First-principles data

| compound | symmetry | case | experimental value | theory | remark | result |
|---|---|---|---|---|---|---|
| SnGe3Si2N8 | Imm2 | +2% biaxial strain in the (001) plane | - | GGA-PBEsol | - | mean electron effective mass 0.24 electron masses |
| MoSSe | #187 | -0.8% (0001) biaxial strain | MoSSe (Janus 2H-type monolayer, P3m1): highest zone-centre phonon 444 cm⁻¹ (monolayer, 10 K, Raman) | PBE+D3(BJ) | without LO-TO splitting | highest zone-center phonon frequency 459 cm⁻¹ |
| SnSrTi2O6 | #225 | - | - | SevenNet-0 (machine-learned potential) | without LO-TO splitting | highest zone-center phonon frequency 789 cm⁻¹ |
| AgInSSe | #160 | - | - | PET-OMat-S (machine-learned potential) | - | elastic constant C11 103.9 GPa; elastic constant C12 47.60 GPa; elastic constant C13 44.49 GPa; elastic constant C33 88.33 GPa; elastic constant C44 -1.58 GPa |
| AgCoO2 | #123 | at 16 gigapascals | - | GGA-PBEsol | not the ground state | density of states within about 0.2 eV of the Fermi level 1.163 states/eV per atom; mean Fermi velocity 2.082 10⁵ m/s; spin polarisation near the Fermi level -73.88 %; largest spin moment on one atom 2.528 μB |
| Ca3Ag3PAs2 | P-6 | -1.2% biaxial strain in the (0001) plane | - | GGA-PBEsol | - | volume 20 Å³ per atom |
| CdHg7S6Te2 | #156 | - | - | PET-OMat-S (machine-learned potential) | - | volume 29 Å³ per atom |
| GdAlB4 | #65 | - | - | PBE+U | - | net magnetic moment 0.0 μB per atom |
| LiCl | I4/mmm | - | LiCl (rock salt, Fm-3m): band gap 9.4 eV (mostly low-temperature values) | HSE06@PBE | - | computed smallest direct gap 7.196 eV |
| GaBNP | P3m1 | - | - | rSCAN | - | computed band gap 0.7 eV |
| wurtzite CdS | - | -1.2% [0001] uniaxial strain | - | PBE+D3 | - | energy relative to the unstrained cell 0.812 meV/atom; uniaxial stress, positive in tension -0.725 GPa |
| Ta2SiGe | #25 | +1.5% [010] uniaxial strain | - | r²SCAN | - | lowest optical phonon at the zone centre (negative if imaginary) 127.1 cm⁻¹ |
| Ga2AlBAs4 | #6 | +1.5% [100] uniaxial strain | - | MACE-MPA-0 (machine-learned potential) | - | energy relative to the unstrained cell 1.117 meV/atom; uniaxial stress, positive in tension 1.141 GPa |
| wurtzite BAs | P63mc | +2% biaxial strain in the (0001) plane, other dimensions held | - | GFN1-xTB (tight binding) | - | energy relative to the unstrained cell 13.06 meV/atom; mean in-plane stress, positive in tension 7.607 GPa |
| Na3ScF2Br4 | #139 | - | - | r²SCAN | - | volume 35 Å³ per atom |
| cubic perovskite CaSnO3 | #221 | - | - | GGA-PBE | doubtful | hole mass (harmonic mean over directions) 1.054 m_e |
| Li2MnV3O8 | #160 | at 4 gigapascals | - | GGA-PBE | doubtful: the gap is so narrow that the bands may be inverted | hole mass (harmonic mean over directions) 2.183 m_e |
| Mn3FeP8 | P2/m | - | - | GGA-PBE | - | largest spin moment on one atom 1.040 μB |
| Sn5Si3 | #156 | - | - | r²SCAN | - | density of states within about 0.4 eV of the Fermi level 0.114 states/eV per atom |
| V | Im-3m | at 3 GPa | V (Im-3m) at ambient pressure: melting point 2163 K (uncertain) | GGA-PBEsol | - | density of states within about 0.2 eV of the Fermi level 1.681 states/eV per atom; mean Fermi velocity 4.158 10⁵ m/s; melting point 2252 K |
| KEuHfNbO6 | P42/mmc | - | - | GGA-PBEsol | - | volume 13 Å³ per atom |
| VNi4Si10 | #166 | - | - | GGA-PBEsol | - | volume 13 Å³ per atom |
| NbW2MoSe8 | #25 | -1% [001] uniaxial strain | - | GFN1-xTB (tight binding) | doubtful: the average over energy may be far from the value at the Fermi level itself, and can even change the other way | density of states within about 0.4 eV of the Fermi level 0.302 states/eV per atom |
| HgBiO2 | #12 | - | - | PBE+D3 | - | mean electron effective mass 0.29 electron masses |